Calculated properties

[PBEsol] Mn3FeCo4 [Pmmm]: D(E) averaged from about 0.2 eV below to about 0.2 eV above E_F = 0.814 states/eV per atom, spin polarization ratio near the Fermi energy = 71.13 %, maximum local spin moment = 2.787 Bohr magnetons
[LDA] CoAuCuBi3 [P-3m1], at 6 GPa: D(E) averaged from about 0.4 eV below to about 0.4 eV above E_F = 0.609 states/eV per atom
[LDA] RaCrS2 [P4/nmm], spins alternating (110) planes (remark: doubtful: it includes the strain energy of another functional's geometry): energy referenced to the state obtained from a ferromagnetic (FM) initial guess = 114.5 meV per Cr atom
[PET-OMat-S+D3(BJ) (machine-learned potential)] C7H12Cl6N6O6 [C2], at 2 GPa: frequency of the lowest Γ-point optical mode (negative values denote imaginary frequencies) = 36.48 cm⁻¹
[SevenNet-l3i5 (machine-learned potential)] HfFeHg4 [F-43m] (remark: without LO-TO splitting): ω_max(Γ) = 185 cm⁻¹
[PBEsol] Zr6SiP2 [P-62m]: D(E) averaged from about 0.2 eV below to about 0.2 eV above E_F = 0.335 states/eV per atom
[OFR2] AuSnBi [Cm] (remark: doubtful: it includes the strain energy of another functional's geometry): enthalpy of formation = 0.0 eV/atom
[HSE06] CdGaSiN3 [Cc]: theoretical direct gap E_g,dir = 3.609 eV, median optical excitation energy = 9.217 eV
[r²SCAN] Ta5Nb2 [I4/mmm], -4.5% biaxial strain in the (001) plane: average volume per atom = 17 Å3/atom
[PBEsol] VTi2Si3C6 [P3m1], -2% uniaxial strain along [11-20]: D(E) averaged from about 0.4 eV below to about 0.4 eV above E_F = 0.297 states/eV per atom, ΔE vs. the undeformed cell = 4.520 meV atom⁻¹, uniaxial stress σ (positive in tension) = -6.345 GPa
[PBEsol] CoPtPdNi5 [P4/mmm]: D(E) averaged from about 0.2 eV below to about 0.2 eV above E_F = 1.411 states/eV per atom, spin polarization ratio near the Fermi energy = -69.43 %, maximum local spin moment = 1.860 Bohr magnetons
[PBEsol] Mg3Hg2Se5 [I-4m2], +1.5% biaxial strain in the (001) plane: theoretical band-gap energy = 0.6 eV
[r²SCAN] Ni8Li3ZnGe4 [I4/mmm]: D(E) averaged from about 0.4 eV below to about 0.4 eV above E_F = 0.465 states/eV per atom, elastic stiffness c11 = 142.9 GPa, elastic stiffness c12 = 144.0 GPa, elastic stiffness c13 = 82.12 GPa, elastic stiffness c33 = 137.8 GPa, elastic stiffness c44 = 75.82 GPa
[r²SCAN] YHfIr2 [P4/mmm]: D(E) averaged from about 0.2 eV below to about 0.2 eV above E_F = 0.614 states/eV per atom, average electron speed at the Fermi level = 4.172 10⁵ m/s
[PET-OMAD-S+D3(BJ) (machine-learned potential)] C16H11ClO [P1]: average volume per atom = 10 Å3/atom [experiment: volume = 10.22 Å³/atom (100 K, diffraction)]
[GW (G₀W₀@r2SCAN)] CaAl2As2 [P63/mmc], on the lattice of CaTl2As2: theoretical direct gap E_g,dir = 0.531 eV